DFT results

monoclinic hafnium oxide, nitrogen substituting for oxygen (N_O), charge +4, at a 3-fold site of O, C1 symmetry, local vibrational mode: the highest of 2 by HSE06 at r²SCAN's lattice (remark: its lab check passed, but had no case like this) → harmonic wavenumber 1189 cm^-1
an isolated pair of neutral V atoms, lowest electronic state found, the interaction energy over the bare nuclei's repulsion by scalar-relativistic r²SCAN (remark: not checked against measurements) → screening function φ(0.2 Å) 0.261, screening function φ(0.25 Å) 0.203, screening function φ(0.3 Å) 0.157, screening function φ(0.35 Å) 0.122, screening function φ(0.4 Å) 0.0972, screening function φ(0.45 Å) 0.0792
an isolated pair of neutral Be and I atoms, lowest electronic state found, positive if the I end is positive by scalar-relativistic r²SCAN → dipole moment at R = 1.6 Å 1.54 D, dipole moment at R = 1.8 Å 0.96 D, dipole moment at R = 2 Å 0.21 D
the reactant complex of the gas-phase reaction Al(CH3CH(CH3)O)(CH3)2 + Si(OH)(CH3)(OSiH3)2 → Al(OSi(CH3)(OSiH3)2)(CH3)2 + CH3CH(CH3)OH, singlet; second reactant: a molecular model of a silanol beside a methyl; surface modeled: a low-k organosilicate by ωB97X-D3(BJ) → scissile Al–O bond distance 1.76 Å, Mayer bond order of the reaction's scissile Al–O bond 0.89, scissile H–O bond distance 1.00 Å, Mayer bond order of the reaction's scissile H–O bond 0.82, r(Al–O) for the bond made in the reaction 3.19 Å, Mayer bond index of the Al-O bond that the reaction creates 0.04
B1 magnesium oxide, phosphorus substituting for oxygen (P_O), total spin moment of 0 μB in the +3 charge state and 1 μB in the +2 charge state by DFT (r2SCAN) (remark: it has rearranged away from the named sites; a lower electronic state was found; one charge is never the lowest (negative U); such energies were too low in their lab check) → vertical photoluminescence energy for electron capture at charge +3 1.21 eV, E_abs for hole photoemission to the valence band from q = +3 (vertical) 4.49 eV
freestanding (111)-oriented nonpolar Pbcn ZrO2 thin film with a thickness of 5 cation layers, planes indexed using lattice constants 5.0, 5.6, 5.2 Å, after adsorption of 1 HF on each face of the 48 Å² cell by r²SCAN+rVV10 (remark: not checked against measurements; the Pbcn crystal isn't quite a minimum; it may have no barrier to the lower form; only metastable) → d_1,2 (cation layers numbered from the surface, mean of both surfaces) 3.045 Å, d_2,3 (cation layers numbered from the surface, mean of both surfaces) 3.061 Å
α-quartz silica (#154), hydrogen at an interstitial site (H_i) by DFT (r2SCAN) → nearest-neighbour distance d_NN of H (neighbour: O), charge +1 1.05 Å, nearest-neighbour distance d_NN of H (neighbour: Si), charge -1 1.52 Å
3R-ZrCl2 (R3m) by rev-vdW-DF2 → cell volume per atom 21.5 Å3/atom [expt.: volume = 21.33 Å³/atom (diffraction)]
polar orthorhombic (Pca21) HfO2 with Ba on 3.12% of the cation sites and compensating vacancies on 1.56% of the O sites, (111) film at +3% biaxial strain, one quasi-random Hf31BaO63 cell, single domain, axis 1 the long one and 3 along the polarization as counted from fluorite by DFT (LDA) (remark: not checked against measurements) → elastic constant C44 79 GPa, elastic constant C55 60 GPa, elastic constant C66 98 GPa
Si (Fd-3m) with Al on 0.781% of the Si sites (3.9×10²⁰ cm⁻³), periodic array of neutral dopants, at the undoped r2SCAN lattice, no spin-orbit coupling by TASK on r²SCAN geometries (remark: not checked against measurements) → Fermi level position below the valence band maximum of the undoped host at the same hole concentration with a jellium background 0.187 eV
CsCl-type NiAl Σ3 (112)[1-10] symmetric tilt boundary with Ta replacing Ni, 1.24 solutes per nm² of boundary by PBEsol + Landauer transport (remark: the same calculation in r2SCAN missed its lab check on pure metals' clean boundaries; may not be converged) → solute contribution to the specific grain boundary resistance 0.349 fΩ m², areal resistance 0.629 fΩ m², 1 − T̄ (T̄ = mean electron transmission probability) 39.8 %, Landauer–Büttiker conductance per unit area 0.6322 ×10¹⁵ S/m²
shorted metal-ferroelectric-metal structure of Pca2_1 ZrO2(001) with Nb(110) as top and bottom electrodes, 8 cation planes thick, bcc Nb strained to fit the film, abrupt single-domain model, polarization counted from cubic fluorite, at the interface that the polarization points toward by r²SCAN+rVV10 (remark: not checked against measurements; the film reconstructed here) → interface distance d from the film's terminal cations to the electrode's first atomic layer 2.59 Å, buckling of the first electrode layer 0.58 Å, QTAIM charge per unit area on the closer half of the electrode 2.82 e/nm², mean Bader charge q_Bader of the film's outermost O -1.36 e, greatest out-of-plane protrusion of the film's O atoms past its interfacial cation layer 1.38 Å
amorphous 1:3:6 indium-gallium-zinc oxide, Ga atom (neighbours O at 1.84, 1.86 and 1.90 Å; H at 1.53 Å; nearest metal Zn at 2.99 Å; 1.53 Å from the defect) at an O vacancy holding two H (charge 0; as two H on metals; the missing O was bonded to 1 In, 1 Ga and 1 Zn; nearest metals Ga at 2.2 Å, Zn at 2.2 Å, In at 2.3 Å, Zn at 3.3 Å and Zn at 3.5 Å) by LAK on r²SCAN geometries (remark: such values missed their lab check; a learned potential made the glass) → ⁷¹Ga quadrupolar coupling constant C_Q -29.0 MHz, quadrupolar asymmetry 0.39
Ge-substituted Hf0.5Zr0.5O2 with the tetragonal P42/nmc structure and an Ge cation fraction of 6.25%, lattice-matched to the polar phase's (001) plane under -3% biaxial strain, own minimum-energy orientation, cation disorder from a single Hf15Zr15Ge2O64 SQS by DFT (LDA) (remark: the same calculation in r2SCAN+rVV10 missed its lab check; the tetragonal cell is distorted, and is tetragonal only on average) → energy above the polar Pca2_1 film -37.5 meV per formula unit
wurtzite gallium nitride (#186), boron at an interstitial site (B_i), +3 charge state, excluding phonon scattering by free carriers, isotropic average by PBEsol (partly with r²SCAN force constants) + T-matrix and Boltzmann transport (remark: the same calculation in r2SCAN missed its lab check on dopants that give free carriers; the defect's scattering is probably a little low; from a small supercell, whose images affect the defect strongly; rough, as an atom is too loosely held to be harmonic; the force constants are rough) → defect concentration at which κ_latt(300 K) is 10% below its defect-free value 8.9e+17 per cm³, defect concentration at which κ_latt(300 K) is 50% below its defect-free value 1.6e+19 per cm³
single Se atom on a pristine freestanding h-BN monolayer by r²SCAN+rVV10 (remark: r2SCAN+rVV10 missed the one such barrier measured; bonds of the sheet break open; the atom probably desorbs more easily than it passes) → activation energy for crossing the sheet from the site where it lands 7.81 eV
(Zn, Zr) co-doped layered hexagonal AlN with 4.17% Zn and 4.17% Zr on the cation sites, layers held flat, fully relaxed, single Al44Zn2Zr2N48 SQS by DFT (LDA) (remark: not checked against measurements) → unit-cell edge length a 3.300 Å, lattice parameter c 4.158 Å
one Ni atom on free-standing monolayer 1T-TiS2 with one S vacancy in the upper face, where it lands from below by r²SCAN+rVV10 → Bader partial charge of nickel 0.13 e, closest Ni–S distance 2.09 Å, closest Ni–Ti distance 2.56 Å
clean p(2×2)-reconstructed Si0.5Ge0.5(100) surface with asymmetric dimers, O atom (bonded to C, and to Si of the surface) of intact adsorbed acetic acid, surface concentration Γ = 0.82 nm⁻² by PBEsol ΔSCF on r²SCAN+rVV10 geometries (remark: one random arrangement of the alloy; less sure, as electrons probably drifted into a level that the hole pulls down) → E_B(O 1s) (adsorbate-free surface E_vac = 0, calibrated to one experimental line) 538.63 eV
solid Zn2(C7H16NO)2(Et)2 (C7H16NO has SMILES CN(C)CCC(C)(C)[O-]), crystal of discrete molecules packed in P21/c, 2 f.u. in the primitive cell by r²SCAN+rVV10//rev-vdW-DF2 (remark: the same calculation in rev-vdW-DF2 missed its lab check on differences between like compounds; melting and decomposition are ignored) → log₁₀(P_sat/Pa) at 25 °C -4.6, log₁₀(P_sat/Pa) at 100 °C 0.0, log₁₀(P_sat/Pa) at 150 °C 2.1, log₁₀(P_sat/Pa) at 200 °C 3.8, T_subl at p_sat = 1 Torr 424 K
step Si2H6* + Cl* → SiH3SiH2* + HCl* on Rh(111) with a preadsorbed Cl coverage of 4.0 nm⁻², lateral cell area: 1.01 nm² by harmonic transition-state theory on RPBE//rev-vdW-DF2 (remark: it may split as it lands; the path may rise further; only an estimate, as no saddle converged; further bonds break past the saddle) → log10 of the forward rate constant in site⁻¹ s⁻¹ at 200 °C and unit coverages 12.1, log10 of the forward rate constant in site⁻¹ s⁻¹ at 300 °C and unit coverages 12.1, log10 of the forward rate constant in site⁻¹ s⁻¹ at 400 °C and unit coverages 12.1
Al2SiO5 film on the GaN(0001) substrate, O atom (bonded to 2 Al at 1.67 to 1.68 Å with an angle of 150°; 3.3 Å into the amorphous Al2SiO5 from the interface at the Ga face (0001) of GaN) in a stack by hybrid DFT (HSE06) (remark: one small model of the interface) → q_O (IAO, ground state) -0.93 e
6-cation-layer rutile (P42/mnm) TiO2(100) slab in vacuum, uncapped, biaxial strain: +2% by LDA on r²SCAN+rVV10 geometries (remark: not checked against measurements) → surface energy per unit area (mean of both faces, relative to the equally strained crystal) 1.01 J/m2, abs. face-to-face vacuum-level offset 0.00 eV
cubic strontium titanate (#221), yttrium substituting for strontium (Y_Sr), each chemical potential set to the energy per atom of the pure element by hybrid DFT (HSE06) (remark: a hybrid suits this metal reservoir poorly; not checked against measurements) → formation energy with the Fermi level at midgap -2.15 eV, thermodynamically stable charge state at E_F = E_VBM + E_g/2 1 e, defect formation energy at the valence band maximum (q = +1) -3.81 eV
wurtzite GaN alloyed with Lu at 50% of the cation sites, fully relaxed, single Ga24Lu24N48 SQS by HSE06 on r²SCAN+rVV10 geometries (remark: this method missed its lab check) → computed VBM–CBM gap (counting any defect levels) 3.19 eV
beta-Si3N4 (P63/m), vacancy of Si, charge -2, on the N site with 3 Si at 1.73 Å, atom: Si with 4 N at 1.62 to 1.77 Å, 2.9 Å from the defect by DFT (r2SCAN) → QTAIM atomic charge of Si in the ground state 3.07 e, Bader charge difference Δq of Si (defective minus pristine crystal) -0.01 e
amorphous 2:1:2 indium-gallium-zinc oxide, O atom (bonded to 2 In and 2 Zn; 3.98 Å from the defect) at an O vacancy (charge +2; the missing O was bonded to 2 Ga and 1 Zn; nearest metals Zn at 2.1 Å, Ga at 2.3 Å, Ga at 2.8 Å, Zn at 3.1 Å and In at 3.1 Å) by HSE06 on r²SCAN geometries (remark: such values missed their lab check; a learned potential made the glass) → ¹⁷O quadrupole coupling constant (C_Q) 2.19 MHz
gas-phase reaction WO(OtBu)4 → WO(OtBu)3 + OtBu by PBE0-D3(BJ) → reactant W-O distance to the leaving group 1.892 Å, total Mayer-Wiberg bond order to the leaving ligand 0.84, k_rel (relaxed force constant) of the bond undergoing dissociation 338 N/m, Bader charge of the leaving ligand in the reactant -0.55 e, ΔE_elec for dissociation into unrelaxed fragments 460 kJ/mol
silver (Ag) (#225), substitutional Ga-In pair (both on Ag sites), separated by 5.04 Å, their lattice sites by 5.03 Å, 2 host atoms adjacent to both, 108-site supercell by DFT (r2SCAN) → nearest In–Ag separation 2.92 Å, offset Δr(In) from the lattice site 0.01 Å
hydroxyl-covered (0001) face of alpha-Al2O3 bearing 15.3 bridged OH groups per square nanometre, surface O atom (bonded to 2 Al, and to B of the adsorbate; accepting an H bond from O; 0.1 Å above the adsorbate-free surface's top heavy atom) beside the adsorbed product of the step O-H* + B2H6 → O-B2H5* + H2, surface concentration Γ = 0.73 nm⁻² by PBEsol ΔSCF on r²SCAN+rVV10 geometries (remark: its lab check passed, but had no case like this; the product may have lower forms) → E_B(O 1s) (adsorbate-free surface E_vac = 0, calibrated to one experimental line) 535.67 eV, O 1s chemical shift referenced to the substrate's own O 1s line 1.33 eV
titanium disilicide (TiSi2) (#63), oxygen trapped by the titanium vacancy, O coordinated by 3 Si by DFT (r2SCAN) → smallest ħω of the three localized O modes in a rigid host lattice 44 meV, second-lowest of the three local vibrational mode energies of O (host atoms fixed) 59 meV, highest vibrational mode energy ħω of O (host atoms fixed) 67 meV
amorphous InGaZnO4 surface with an OH density of 6.9 nm⁻², reaction O-AlMe2* + H2O → O-AlMe(OH)* + CH4 (co-reactant's ligand exchange; following O-H* + AlMe3 → O-AlMe2* + CH4; the grafted Al is bonded to one O and one OH of the surface), lateral cell area of 1.16 nm² by r²SCAN+rVV10 (remark: not checked against measurements; one patch of a glass that a learned potential made) → adsorption energy prior to reaction, negative for binding -0.93 eV, reaction energy at the most stable site found, from separated reactants to separated products -1.79 eV